Simulation summary

We ran PET-OMat-S (machine-learned potential) on Heusler MnCo₂Si in No. 225 (+1% biaxial strain in the (001) plane, other dimensions held) and found that its energy relative to the unstrained cell is 3.124 meV/atom and its mean in-plane stress, positive in tension is 4.383 GPa. We ran HISS on ordered AgCl₀.₇₅Br₀.₂₅ in No. 121 (-1.5% uniaxial strain along [001]) and found that its calculated smallest direct gap is 3.220 eV. We ran HSEsol on FrRbCuAgTe₂ in No. 12 and found that its electron effective mass is 0.14 electron masses. When Sc₇InO₁₂ in No. 6 is calculated with DSH+SOC, the calculated band gap is 5.33 eV. We ran CAM-B3LYP on CdBe₄S₂Se₃ in No. 44 (+3% uniaxial strain along [010]) and found that its calculated smallest direct gap is 6.005 eV. We ran SOGGA11 on NaLiGeF₆ in No. 149 and found that its mean electronic relative permittivity is 1.853, its long-wavelength refractive index (mean over directions) is 1.361 and its birefringence (extraordinary less ordinary index) is -0.027. When Mn₂FeAl₃ in No. 123 (+2.25% shear strain between [001] and [110]) is calculated with r²SCAN, the magnetic moment is 1.06 μB per atom. When Au₂AgSn in No. 119 is calculated with PBEsol, the lowest optical phonon at the zone centre (negative if imaginary) is 68.68 cm⁻¹, the resistivity from phonons at 300 K (in the basal plane) is 10.11 μΩ cm, the resistivity from phonons at 300 K (along c) is 19.18 μΩ cm, the electron-phonon coupling constant λ is 0.385 and the electrons' mean free path at 300 K is 11.44 nm. When K₂ThCl₄IBr in No. 8 is calculated with HSE06, the formation energy is -2.11 eV per atom. When Ag₂CuSiTe₄ in No. 121 (+1% uniaxial strain along [001]) is calculated with LDA, the density of states within about 0.2 eV of the Fermi level is 0.490 states/eV per atom. When ordered Zn₀.₅Cd₀.₅Te in No. 115 is calculated with bond-order (force field), the energy of mixing from CdTe and ZnTe in the F-43m structure is 5.563 meV/atom. We ran r²SCAN on TiSi (titanium monosilicide) in No. 194 and found that its formation energy is -0.50 eV per atom. In experiments on TiSi (Pnma), the formation enthalpy is -143 kJ/mol (mass spectrometry). We ran r2SCAN+SOC on GaSc2Au in Fm-3m and found that its formation energy is -0.78 eV per atom. When CaAu₂Si₂ in No. 139 is calculated with r²SCAN, the density is 8.637 g/cm³, the mean distance to the nearest neighbour is 2.601 Å, the lattice constant a is 4.332 Å, the lattice constant c is 10.05 Å and the mean distance from the Ca site to its 16 nearest neighbours is 3.295 Å. In the lab, it shows a = 4.32, c = 10.02 Å (ThCr2Si2 type, single crystal, X-ray diffraction). When MgZnSeS in P1 (+2.4% biaxial strain in the (001) plane, other dimensions held) is calculated with B3LYP, the calculated smallest direct gap is 3.111 eV. When SrRhNi in Imma is calculated with PET-OMat-S (machine-learned potential), the formation energy is -0.15 eV per atom. We ran r²SCAN on NaO₃ (sodium ozonide) in No. 44 and found that its formation energy is -0.55 eV per atom. We ran PBEsol on antiperovskite Ca₃AuN (-1.2% uniaxial strain along [001]) and found that its density of states within about 0.2 eV of the Fermi level is 0.502 states/eV per atom, its energy relative to the unstrained cell is 1.105 meV/atom and its uniaxial stress, positive in tension is -1.377 GPa. We ran r²SCAN on Ag4Zn2Si2Se3S5 in P1 (+4.5% uniaxial strain along [100], other dimensions held) and found that its energy relative to the unstrained cell is 14.94 meV/atom and its uniaxial stress, positive in tension is 4.675 GPa. When LaRu in No. 194 is calculated with HSEsol, the mean Fermi velocity is 7.923 10⁵ m/s, the shear modulus (Hill average) is 26.94 GPa, the Young's modulus (Hill average) is 74.01 GPa, the elastic constant C11 is 123.0 GPa, the elastic constant C12 is 79.39 GPa and the elastic constant C13 is 63.20 GPa. We ran GFN1-xTB (tight binding) on In₂GaP₃ in No. 156 (remark: without LO-TO splitting) and found that its highest zone-center phonon is 368 cm⁻¹. When ordered Mg₀.₅Cd₀.₅S₀.₂₅Te₀.₇₅ in No. 8 (-3.6% biaxial strain in the (001) plane) is calculated with PBEsol (remark: doubtful), the mean electronic relative permittivity is 6.704 and the long-wavelength refractive index (mean over directions) is 2.589. We ran r2SCAN+D3(BJ) on ordered GaTe₀.₅S₀.₅ in No. 164 (+6.75% shear strain between [1-100] and [0001]) and found that its calculated smallest direct gap is 1.102 eV. We ran PET-OMAD-S (machine-learned potential) on LaInS₂ in No. 166 and found that its shear modulus (Hill average) is 14.90 GPa, its Young's modulus (Hill average) is 41.16 GPa, its elastic constant C11 is 73.51 GPa, its elastic constant C12 is 45.95 GPa, its elastic constant C13 is 50.81 GPa and its elastic constant C33 is 80.16 GPa. When 6H-Ba₃SrTa₂O₉ is calculated with PBEsol, the formation energy is -3.08 eV per atom. We ran HSE12s on ZrIr2Pd in P4/mmm and found that its elastic constant C13 is 195.4 GPa, its elastic constant C33 is 407.5 GPa, its elastic constant C44 is 182.2 GPa, its Poisson's ratio (Hill average) is 0.262, its longitudinal speed of sound in a polycrystal is 5.431 km/s and its transverse speed of sound in a polycrystal is 3.083 km/s. When PbSe2 in Pa-3 is calculated with LDA, the volume is 29.0 Å³ per atom. When Ba₂MgInAu₄Zn₄ in No. 12 is calculated with r²SCAN, the density of states within about 0.4 eV of the Fermi level is 0.419 states/eV per atom, the highest zone-centre vibration of the computed cell is 215.8 cm⁻¹ and the energy of mixing from BaMgAu2Zn2 and BaInAu2Zn2 in the P-3m1 structure is -0.686 meV/atom. We ran HISS+SOC on RbAlIn₂I₆ in No. 146 and found that its calculated band gap is 2.77 eV. We ran r²SCAN on Ruddlesden-Popper strontium orthotitanate in No. 139 (+1.5% shear strain between [100] and [001]) and found that its lowest optical phonon at the zone centre (negative if imaginary) is 117.3 cm⁻¹, its mean electronic relative permittivity is 4.549 and its long-wavelength refractive index (mean over directions) is 2.133. Measurements on unstrained Sr2TiO4 (I4/mmm) find an electronic permittivity of 4.5 (powder, infrared reflectivity fit). We ran HSE06 on Mg3Cd3Zn2O8 in P4mm and found that its electron effective mass is 0.30 electron masses. We ran PBEsol on ordered Ge₂.₅Sn₀.₅N₄ in No. 166 and found that its formation energy is -0.02 eV per atom.